DFT results

Li₂AuGe (F4̄3m) by PET-OMAD-S (machine-learned potential) => ΔEf -0.51 eV atom⁻¹
ordered Mg₀.₅Zn₀.₅O (R3̄m), biaxial ε∥ = +3%, (0001) plane by PBE+D3(BJ) => volume 10.0 A^3/atom
zinc-blende GaP (F-43m), -2.25% biaxial strain in the (001) plane by PBE+D3(BJ) => hole effective mass (harmonic mean over directions) 0.220 m₀ [expt.: unstrained GaP (F-43m): hole mass 0.6 m_e (single value)]
Nowotny–Juza lithium zinc nitride, biaxial ε∥ = +1.5%, (111) plane by PBEsol => volume 9.8 A^3/atom [expt.: unstrained LiZnN (F-43m): volume 9.67 Å³/atom (diffraction)]
zinc-blende cadmium selenide (F4̄3m) by r2SCAN => volume 28.7 A^3/atom [expt.: CdSe (P63mc): volume 28.05 Å³/atom (diffraction)]
Ti2VCN2 (I4/mmm) by PBEsol => bulk modulus 303 GPa
MoAlB MAB phase by LDA => near-Fermi-level density of states (DOS, window half-width ≈ 0.2 eV) 0.230 states/eV per atom
antifluorite potassium selenide, at 1 GPa by PBEsol (remark: without LO-TO splitting) => ω_max(Γ) 137 cm⁻¹
antifluorite magnesium silicide by GW (G0W0@PBE) => calculated Eg (direct) 2.460 eV [expt.: smallest direct gap 2.17 eV]
AlCu₃ (P6̄m2), with the lattice vectors of NiCu₃ by r2SCAN => near-Fermi-level density of states (DOS, window half-width ≈ 0.2 eV) 0.249 states/eV per atom, average Fermi velocity 8.140 10⁵ m/s, Drude ħω_p (rms average over x, y and z) 7.507 eV, unscreened plasma energy in the basal plane 7.208 eV, c-axis Drude plasma frequency 8.071 eV, ρ × λ (directional average) 9.119 10⁻¹⁶ Ω m²
VCoSi (F4̄3m) by PET-OMat-S (machine-learned potential) => volume 13.3 A^3/atom [expt.: VCoSi (Pnma): volume 12.23 Å³/atom (293 K, diffraction)]
c-boron nitride, biaxial ε∥ = +2%, (001) plane by GW (G0W0@PBE) => calculated Eg (direct) 10.56 eV [expt.: BN (hexagonal (layered), P63/mmc): smallest direct gap 6.42 eV (film, 300 K, photocurrent excitation spectroscopy)]